Simulation summary

Within MACE-MPA-0 (machine-learned potential), Ru3IrO8 (Cmmm) ((010) in-plane biaxial strain of -2%) is found to have an E_strain of 13.86 meV/atom and a mean in-plane normal stress in the tension-positive convention of -10.45 GPa. Within DFT (PBEsol), LaYCuS4 (I4mm) (at 15 GPa) is found to have a change in cell volume of -12.13 %. SnSi7 (P-43m) (uniaxially strained by +1.5% along [110], zero transverse strain) was studied in GFN1-xTB (tight binding) (remark: without LO-TO splitting), where its top zone-centre optical mode equals 431 cm-1. Within DFT (PBE), Zn6SeS2Te3 (P31m) is found to have a V/N of 25.3 Å^3/atom. Within DFT (PBE), Cs2Pt3S2Se2 (Fmm2) ((001) in-plane biaxial strain of -2%) is found to have an E_strain of 5.898 meV/atom and a mean in-plane normal stress in the tension-positive convention of -1.536 GPa. K2MnF4 (I4/mmm) was studied in DFT (PBEsol), where its theoretical band gap equals 2.10 eV. InP was studied in rSCAN, where its conduction-band effective mass equals 0.07 m0. Experimentally, it has an electron mass of 0.077 m_e (zincblende, 300 K). Within DFT (PBE), Sr2CrVO6 (P4/mmm) (P4/mmm ordering, 67% unlike pairs) is found to have a density of 5.396 g/cm³ and a mean nearest-neighbor separation of 2.075 Å. Within MACE-MPA-0 (machine-learned potential), Sn2GeSiO6 (R3) is found to have a minimum optical phonon frequency ω_min at the Γ point (imaginary modes negative) of 101.4 cm-1. Within DFT (PBEsol), 14H-SiC (external pressure of 5 GPa) is found to have a V/N of 10.1 Å^3/atom. Experiment gives SiC (P3m1) at ambient pressure a volume of 10.35 Å³/atom (diffraction). Ti2CS2 (I4/mmm) (-1% biaxial strain in the (001) plane) was studied in PBE+D3(BJ) (remark: doubtful), where its c-axis length equals 10.23 Å. TiSe (P63/mmc) ((0001) in-plane biaxial strain of +2.4%) was studied in vdW-DF-C09 (remark: without LO-TO splitting), where its top zone-centre optical mode equals 264 cm-1. trigonal Se was studied in DFT (PBE), where its C33 equals 72.72 GPa, its C44 equals 13.84 GPa, its Hill-averaged Poisson ratio equals 0.224, its longitudinal wave speed cL in a polycrystal equals 2.117 km s⁻¹, its transverse elastic wave velocity in the polycrystal equals 1.263 km s⁻¹ and its Debye temperature from elastic constants equals 135.6 K. As measured, it has a C33 of 74.1 GPa (hexagonal, single crystal, 300 K), a C44 of 14.9 GPa (hexagonal, single crystal, 300 K), a Poisson's ratio of 0.27, a longitudinal speed of sound of 3350 m/s (293 K) and a Debye temperature of 151 K (trigonal, measured at about half the Debye temperature). As measured, Se (amorphous) has a transverse speed of sound of 0.96 km/s (290 K). Within WC, TiMoS3 (P21/m) ((001) in-plane biaxial strain of -2.25%) is found to have a theoretical band gap of 0.00 eV. KCoMnAs2 (I-4m2) was studied in DFT (PBEsol), where its ΔHf equals -0.37 eV atom⁻¹. BiPd (P21/c) was studied in DFT (PBE), where its V/N equals 21.9 Å^3/atom. In experiments on BiPd (P63/mmc), the volume is 22.04 Å³/atom (diffraction).